First-principles data

Within PBEsol, CHf4N7Nb4 (Amm2, #38) (at 5 GPa) is found to have a volume of 10.9 Å³ per atom.
In2GaAlP4 (P-4m2) (on the lattice of In2GaAlAs4) was studied in PET-OMat-S+D3(BJ) (machine-learned potential), where its shear modulus (Hill average) equals 36.12 GPa, its Young's modulus (Hill average) equals 83.80 GPa, its elastic constant C11 equals 94.56 GPa, its elastic constant C12 equals 5.25 GPa, its elastic constant C13 equals 23.40 GPa and its elastic constant C33 equals 76.30 GPa.
Within PBEsol, orthorhombic LaO3Sc (+1.5% uniaxial strain parallel to [001]) is found to have a lattice constant a of 5.733 Å, a lattice constant b of 8.005 Å, a lattice constant c of 5.724 Å, a density of 5.863 g/cm³, a mean distance to the nearest neighbour of 2.151 Å and a shortest distance from La to its first shell of neighbours of 2.379 Å. Experimentally, LaO3Sc (Pnma) has a = 5.791, b = 8.095, c = 5.68 Å (diffraction, on the paper's own axes). Experimentally, unstrained LaO3Sc (perovskite, Pnma) has a density of 5.786 g/cm³ (from unit-cell volume).
Within PBE+D3(BJ), C7GeSi4 (P-6, #174) (shear strain of +1.5% between the [11-20] and [1-100] directions) (remark: doubtful: the gap is so narrow that the bands may be inverted) is found to have a mean electron mass of 0.07 electron masses.